Calculated properties

Sn₄Au (No. 88)
functional: PET-MAD-S 1.6 (machine-learned potential)
average volume per atom: 26.1 Å³/atom
observed: Sn4Au (Aea2): volume 24.84 Å³/atom (diffraction)

Ga₃Ag₄MgCa₂ (No. 115)
functional: HSE12+SOC
calculated bandgap: 0.00 eV

β-oxygen (No. 166), (0001) biaxial strain, ε = -1%
functional: rVV10
remark: doubtful
hole effective mass (harmonic mean over directions): 3.983 mₑ

SnHgPbS₃ (No. 156)
functional: r²SCAN
remark: doubtful: the gap is so narrow that the bands may be crossed or inverted
calculated bandgap: 0.14 eV

NiAs-type titanium monotelluride (No. 194)
functional: GW (G0W0@PBEsol)
calculated bandgap: 0.00 eV

cassiterite (tin dioxide), +1.5% shear, axes [110] and [001]
functional: HSE
strain energy: 0.852 meV atom⁻¹
shear stress: 1.512 GPa

C₅H₁₆N₂O₁₀P₂ (No. 2), at 0.5 gigapascals
functional: DFT-LDA
remark: doubtful
hole effective mass (harmonic mean over directions): 7.542 mₑ

AlBaGeH (No. 156), under uniaxial strain of +1.5% in the [0001] direction
functional: GGA-PBEsol
lowest zone-center optical phonon frequency (negative if imaginary): 107.3 cm^-1

Zn2Sn2SiO8 (C2/m), on the lattice of Cd2Sn2SiO8
functional: PBEsol+D3(BJ)
remark: doubtful
hole effective mass (harmonic mean over directions): 4.180 mₑ

As3N5 (C2/c), at 20 GPa
functional: GGA-PBEsol
calculated minimum direct energy gap: 1.037 eV

fluorite zirconia
functional: WC
remark: doubtful: it includes the strain energy of another functional's geometry
total energy with respect to the Pbcn structure: -8.10 meV atom⁻¹

Au₃PdNaC₆N₆ (No. 149), at 4 gigapascals
functional: MACE-MPA-0 (machine-learned potential)
average volume per atom: 15.3 Å³/atom